Computed values

We ran DFT (PBEsol) on the (110) face of NbNiSn intermetallic [No. 216] (d_slab = 8.4 Å) and found that its work function is 4.78 eV. When a neutral Y vacancy in LaY2In6 intermetallic [No. 191] (27-atom simulation cell) is calculated with r2SCAN+SOC, the density of states within about 0.4 eV of the Fermi level is 0.526 states/eV per atom. When the (001) face of calcium magnesium sulfide (CaMgS2) [No. 63] (d_slab = 10.9 Å) is calculated with hybrid DFT (HSE06), the calculated band gap is 4.15 eV. When the (110) face of CrRu5Al4 intermetallic [No. 123] (d_slab = 6.3 Å) is calculated with DFT (r2SCAN) (remark: doubtful), the surface energy is 2.50 J/m². We ran DFT (PBEsol) on CrRh2 intermetallic [No. 189] and found that its lowest optical phonon at the zone centre (negative if imaginary) is 114.6 cm⁻¹. When an atomically thin sheet of AsO2 (arsenic dioxide) [No. 62] (2L) is calculated with HSEsol, the calculated smallest direct gap is 5.312 eV. We ran DFT (PBEsol) on a neutral F vacancy (site 5 of 6) in sodium copper zirconium fluoride (NaCuZr2F11) [No. 2] (30-site supercell, all Δμ = 0 relative to the elemental phases) (remark: doubtful) and found that its formation energy is 3.86 eV. We ran DFT (r2SCAN) on MgLaPd4In2 intermetallic [No. 166] and found that its formation energy is -0.74 eV per atom. We ran hybrid DFT (HSE06) on Ca substituting for Mg in magnesium tantalum boride (MgTa3B8) [No. 191] (on 1 of 4 sublattice sites) and found that its substitution energy is -0.41 eV. Experiment gives Ca2Pb (Pnma) a = 8.072, b = 5.1, c = 9.647 Å (cell quoted from ICSD entry 58920, on the paper's own axes). When Ca2Pb (dicalcium plumbide) [No. 62] is calculated with DFT (PBEsol), the lattice constant a is 7.353 Å, the lattice constant b is 5.263 Å, the lattice constant c is 9.528 Å, the density is 5.177 g/cm³, the mean distance to the nearest neighbour is 3.211 Å and the shortest distance between two atoms is 3.144 Å. When Ga substituting for Si in magnesium ruthenium rhodium silicide (MgRuRhSi) [No. 216] (on 1 of 8 sublattice sites) is calculated with r2SCAN+SOC, the substitution energy is 0.87 eV. When the (010) face of Zr2ZnAl intermetallic [No. 38] (d_slab = 6.7 Å) is calculated with hybrid DFT (HSE06), the density of states within about 0.2 eV of the Fermi level is 0.608 states/eV per atom.